Formula & Symmetry & System & Method & Remark & Theoretical bandgap energy [eV] & lab value \\
\hline
LaAu2ZnGa2 & P-3m1 & (10-10) surface, 11.4 Å film & r2SCAN meta-GGA & - & 0.00 & - \\
Pb6S5 & C2/m & (110) surface, 11.8 Å film & DFT-LDA & - & 0.00 & - \\
PdRb$_{2}$H$_{4}$ & I4/mmm & - & DFT (PBEsol) & - & 2.54 & - \\
ordered Cs$_{0.6}$Rb$_{0.4}$I & - & (100) surface slab, parent-cubic {211} orientation, with a thickness of about 8 Å & DFT (PBEsol) & - & 2.77 & - \\
BaSr2RhO5 & Immm & (010) surface, 5.9 Å film & HSE06 hybrid DFT & doubtful & 1.22 & - \\
IrSr$_{2}$Ge & Amm2 & (1 1 0) surface plane, 9.5 Å thick & HSE06 hybrid DFT & - & 0.00 & - \\
Zn$_{4}$HgS$_{3}$Te$_{2}$ & Cm & - & HSE06 hybrid DFT & - & 1.56 & - \\
strontium selenate & P2$_{1}$/c & (0 0 1) surface plane, 3.5 Å thick & mBEEF & - & 4.75 & - \\
Ni$_{2}$PdPtFe$_{2}$ & P4/mmm & (1 1 0) surface plane, 5.6 Å thick & PBEsol+DMFT & - & 0.00 & - \\
AuPd$_{2}$Zr$_{2}$ & Cmcm & - & BEEF-vdW & - & 0.00 & - \\
Sn5S6Se4 & C2/m & - & DFT-LDA & doubtful: the k-points may have missed a band edge, or a crossing of bands & 0.87 & SnS1.2Se0.8 (alloy, P-3m1): optical gap 1.71 eV (300 K, piezoreflectance) \\
Ga$_{3}$As$_{2}$Sb & P31m & - & HISS & - & 0.74 & - \\